Simulation summary

Calculations on cubic F6LiLuRb2 in Fm-3m with PBEsol yield a G_Hill of 19.53 GPa, an E_Hill of 50.91 GPa, an elastic tensor component C11 of 58.82 GPa, an elastic tensor component C12 of 35.35 GPa and an elastic tensor component C44 of 27.48 GPa.
With HISS, we obtain for rhombohedral GaNTi2 in R3m an electronic DOS in a window of about ±0.2 eV centered on the Fermi energy of 0.320 states/eV per atom and an avg. Fermi velocity v_F of 4.905 10⁵ m/s.
Calculations on trigonal CdSe6Zn5 in P3m1 with PBEsol (remark: doubtful) yield a low-frequency dielectric constant of 10.3.
With DD-r2SCANH, we obtain for tetragonal BrClSr in P4/nmm a calculated band gap of 6.99 eV.
Experiment gives CrB2 (P6/mmm) a volume of 7.82 Å³/atom (diffraction). Calculations on rhombohedral chromium diboride (CrB2) in R-3m with HSE12s+SOC yield a mean atomic volume of 7.5 Å³ per atom.
With HSE06, we obtain for trigonal CdPbSnTe3 in P3m1 (remark: doubtful) a calculated direct band gap of 0.913 eV.
Calculations on ZrWSSe3 in P3m1 with TM yield an electronic DOS in a window of about ±0.2 eV centered on the Fermi energy of 0.310 states/eV per atom.
When unstrained CdSe (wurtzite, P63mc) is measured, the zone-centre TO phonon is 166 cm⁻¹ (single crystal, A1). With vdW-DF-cx, we obtain for B1 cadmium(II) selenide (+1.2% biaxial strain parallel to (110)) (remark: without LO-TO splitting) a maximum zone-center phonon frequency (no LO-TO splitting) of 107 cm^-1.